{"compound": "Co5Pt2Cu", "space_group": "P3m1, No. 156", "system": "+1.5% equibiaxial strain in (0001)", "method": "PBEsol", "density of states within about 0.2 eV of the Fermi energy [states/eV per atom]": 0.928, "degree of spin polarisation around E_F [%]": -62.61, "largest local spin magnetic moment μ_spin [Bohr magnetons]": 1.867, "average in-plane stress (tensile positive) [GPa]": 6.508}
{"compound": "MnP-type FeP", "system": "+1.12% shear, axes [010] and [001]", "method": "PBEsol", "largest local spin magnetic moment μ_spin [Bohr magnetons]": 0.593, "strain energy [meV/atom]": 0.712, "stress in shear [GPa]": 1.832, "experiment": "unstrained FeP (Pnma): ordered moment 0.4 μB (for Fe, roughly, by neutron diffraction)"}
{"compound": "PtNi5", "space_group": "P2/m, No. 10", "system": "uniaxial strain ∥ [010]: +2.25%", "method": "MACE-MPA-0 (machine-learned potential)", "V/N [Å^3/atom]": 12.0}
{"compound": "L12 Ni3Ge", "space_group": "Pm-3m", "method": "MS2", "remark": "doubtful", "density of states within about 0.2 eV of the Fermi energy [states/eV per atom]": 0.542}
{"compound": "KBaZrNbO6", "space_group": "F-43m, No. 216", "method": "HSE06@PBE", "calculated smallest direct gap [eV]": 4.219}
{"compound": "CdHg3SeTe3", "space_group": "P4/mmm, No. 123", "method": "PET-OMat-S (machine-learned potential)", "G_H [GPa]": 18.65, "polycrystalline Young's modulus (Hill) [GPa]": 49.53, "elastic stiffness c11 [GPa]": 79.24, "elastic stiffness c12 [GPa]": 30.74, "elastic stiffness c13 [GPa]": 31.38, "elastic stiffness c33 [GPa]": 86.93}
{"compound": "TaPO5", "space_group": "C2/c, No. 15", "method": "r²SCAN", "minimum distance from P to its nearest neighbors [angstrom]": 1.519, "maximum first-shell P–neighbour separation r_max [angstrom]": 1.536}
{"compound": "fcc Ni", "method": "rSCAN", "net magnetic moment μ [Bohr magnetons per atom]": 0.72, "experiment": "saturation moment per atom 0.6 μB (bulk value)"}
{"compound": "SrCaAsI", "space_group": "Pmm2, No. 25", "system": "+0.5% equibiaxial strain in (001)", "method": "r²SCAN", "maximum first-shell Ca–neighbour separation r_max [angstrom]": 2.797}
{"compound": "SrCoGeO4", "space_group": "Pnma, No. 62", "method": "PBE+U", "net magnetic moment μ [Bohr magnetons per atom]": 0.00}
{"compound": "Pd3Ru2NiSi3", "space_group": "Pm, No. 6", "method": "vdW-DF-C09", "V/N [Å^3/atom]": 13.4}
{"compound": "ZrSiC2", "space_group": "P6_3mc, No. 186", "method": "HSE06@PBE", "calculated energy gap [eV]": 1.60}
{"compound": "SnCSi6", "space_group": "P-42m, No. 111", "method": "GFN1-xTB (tight binding)", "V/N [Å^3/atom]": 19.7}
{"compound": "NiAuSn8", "space_group": "C222, No. 21", "system": "uniaxially strained by -2.25% along [010], zero transverse strain", "method": "PBEsol", "remark": "doubtful", "strain energy [meV/atom]": 4.423}
{"compound": "NaBiSn2O6", "space_group": "P4mm, No. 99", "system": "at 3 GPa", "method": "GLLB-SC", "remark": "doubtful", "hole effective mass (harmonic mean over directions) [m_e]": 2.254}
{"compound": "Hf3Ru3BiAs2", "space_group": "P3, No. 143", "system": "+1.5% equibiaxial strain in (0001)", "method": "MACE-MPA-0 (machine-learned potential)", "V/N [Å^3/atom]": 17.8}
{"compound": "OsTcO6", "space_group": "P4/mmm, No. 123", "method": "r²SCAN", "density of states within about 0.2 eV of the Fermi energy [states/eV per atom]": 0.287}
{"compound": "Ge3Si", "space_group": "P3m1, No. 156", "method": "PBEsol", "formation energy [eV/atom]": 0.03}
{"compound": "Hg2Zn2S3Se", "space_group": "P3m1, No. 156", "system": "+2.4% equibiaxial strain in (11-20)", "method": "PBE", "V/N [Å^3/atom]": 24.9}
{"compound": "InAl3S6", "space_group": "Cm, No. 8", "method": "MACE-MPA-0 (machine-learned potential)", "lowest zone-center optical phonon frequency (negative if imaginary) [cm⁻¹]": 54.22}
{"compound": "Mg2Sn", "space_group": "Fm-3m", "system": "on the lattice of Mg2Pb", "method": "PBE", "density of states within about 0.2 eV of the Fermi energy [states/eV per atom]": 0.105}
{"compound": "W2CSi", "space_group": "R-3m", "method": "PBE", "formation energy [eV/atom]": 0.09}
{"compound": "CsYNiF6", "space_group": "Imma, No. 74", "method": "PBE+U", "formation energy [eV/atom]": -3.45}
{"compound": "Na2O", "space_group": "Pnma, No. 62", "system": "uniaxial strain ∥ [100]: +3%", "method": "PBE", "effective mass of electrons [m_e]": 0.29}
{"compound": "hexagonal La2O3", "method": "PBE", "elastic stiffness c33 [GPa]": 129.6, "elastic stiffness c44 [GPa]": 56.30, "Poisson's ratio ν_H in the Hill approximation": 0.355, "polycrystalline longitudinal elastic wave velocity v_l [km s⁻¹]": 5.007, "speed of sound (shear waves, polycrystal) [km s⁻¹]": 2.376, "θ_D^el [K]": 311.9, "experiment": "Debye temperature 433 K"}
{"compound": "Mg5Se2Te3", "space_group": "R3m", "method": "PBE", "effective mass of electrons [m_e]": 0.19}
{"compound": "FeNiB", "space_group": "Fmmm, No. 69", "system": "uniaxial strain ∥ [001]: -1.5%", "method": "PBE", "density of states within about 0.2 eV of the Fermi energy [states/eV per atom]": 0.763, "degree of spin polarisation around E_F [%]": -16.63, "largest local spin magnetic moment μ_spin [Bohr magnetons]": 1.717}
{"compound": "MnS", "space_group": "Cmc2_1, No. 36", "system": "uniaxial strain ∥ [100]: -0.75%", "method": "MACE-MPA-0 (machine-learned potential)", "V/N [Å^3/atom]": 23.0, "experiment": "unstrained MnS (F-43m): volume 21.95 Å³/atom (diffraction)"}
{"compound": "BaCoPtAs2", "space_group": "I-4m2, No. 119", "method": "PBEsol", "remark": "not the ground state", "formation energy [eV/atom]": -0.63}
{"compound": "YVF7", "space_group": "P2_1/m, No. 11", "method": "r²SCAN", "net magnetic moment μ [Bohr magnetons per atom]": 0.11}
{"compound": "Zr2Ta3C5", "space_group": "C2/m, No. 12", "system": "+1.5% equibiaxial strain in (001)", "method": "PBEsol", "a [angstrom]": 10.77, "cell parameter along the b axis [angstrom]": 3.249, "lattice parameter c [angstrom]": 7.818, "ρ [g cm⁻³]": 11.01, "nearest-neighbor distance averaged over all atoms [angstrom]": 2.239, "minimum distance from C to its nearest neighbors [angstrom]": 2.218}
{"compound": "YCoSi", "space_group": "Pnma, No. 62", "method": "PBE", "a [angstrom]": 6.868, "cell parameter along the b axis [angstrom]": 4.170, "lattice parameter c [angstrom]": 6.983}